Benchmark for diopside (CaMgSi2O6) (C2/c)

Debye temperature. Calculations give 704 K with r2SCAN and 699 K with r²SCAN, from the elastic constants. Measurements give 668 K (single crystal, from elastic constants, mean sound speed from measured single-crystal elastic constants) and 662 K (298 K, from elastic constants).

Poisson's ratio. Calculations give 0.245 with rVV10, 0.249 with LDA, 0.232 with B3LYP, 0.236 with PBE, 0.234 with AM05, 0.235 with HSE06, 0.236 with PBE0, 0.237 with r2SCAN, 0.24 with HSEsol, 0.237 with r²SCAN0, 0.241 with rev-vdW-DF2, 0.228 with revPBE, 0.231 with BEEF-vdW and 0.242 with PBEsol. Measurements give 0.26 (diopside, polycrystal, quasi-isotropic average) and 0.252 (diopside, single crystal, 298 K, Hill average from single-crystal elastic constants, Brillouin scattering).

Young's modulus. Calculations give 172 GPa with HSE06, 190 GPa with HSE06+D3, 190 GPa with LAK, 172 GPa with PBE0, 183 GPa with SCAN, 191 GPa with r²SCAN0, 155 GPa with PBE, 166 GPa with PBEsol, 189 GPa with r²SCAN+rVV10, 175 GPa with vdW-DF3-opt2, 182 GPa with r2SCAN, 182 GPa with LDA, 189 GPa with r²SCAN+D3 and 174 GPa with optB86b-vdW. In the lab it is 160.3 GPa (diopside), 170 GPa (diopside, sintered bioceramic) and 165 GPa (diopside, polycrystal, quasi-isotropic average).

Bulk modulus. Calculations give 114 GPa with r²SCANh, Reuss's bound, as under hydrostatic pressure, 110 GPa with vdW-DF-cx, 108 GPa with HSE06, 121 GPa with LDA, 113 GPa with SCAN, Reuss's bound, as under hydrostatic pressure, 97.8 GPa with PBE, 107 GPa with PBEsol, 80.3 GPa with RPBE, Reuss's bound, as under hydrostatic pressure, 95 GPa with B3LYP, Reuss's bound, as under hydrostatic pressure, 109 GPa with PBE0, 111 GPa with rVV10, 108 GPa with revTPSS, 121 GPa with LAK and 113 GPa with optB88-vdW. In the lab it is 113 GPa (clinopyroxene, 298 K, adiabatic) and 112.4 GPa (single crystal, single-crystal X-ray P-V data to 9.97 GPa).

Volume. Calculations give 11.41 Å³/atom with PBE, 11.15 Å³/atom with PBEsol, at 300 K with vibrations, on the crystal relaxed again in that, 11.06 Å³/atom with PBE0, 11.42 Å³/atom with PET-OMat-S (machine-learned potential), 10.59 Å³/atom with LDA, 11.12 Å³/atom with optB88-vdW, 10.89 Å³/atom with r²SCAN+D4, 10.99 Å³/atom with r²SCAN+U, 10.99 Å³/atom with r2SCAN, 11.75 Å³/atom with revPBE, 11.45 Å³/atom with BEEF-vdW, 10.92 Å³/atom with r²SCANh, 11.07 Å³/atom with HSE06 and 11.07 Å³/atom with optB86b-vdW. Experiment gives 10.98 Å³/atom (diffraction).

Shear modulus. Calculations give 62.7 GPa with PBE, 73.9 GPa with SCAN, 68.3 GPa with rVV10, 68.9 GPa with revTPSS, 69.5 GPa with HSE06, 66.8 GPa with PBEsol, 72.8 GPa with HSEsol, 72 GPa with MS2, 69.1 GPa with PBE+D3, 69.4 GPa with vdW-DF-cx, 73 GPa with LDA, 69.8 GPa with PBE0, 74 GPa with r2SCAN and 64.2 GPa with AM05. In the lab it is 63.7 GPa (diopside, 298 K, average over crystal directions), 67 GPa (Ca-pyroxene) and 72.7 GPa (Brillouin scattering).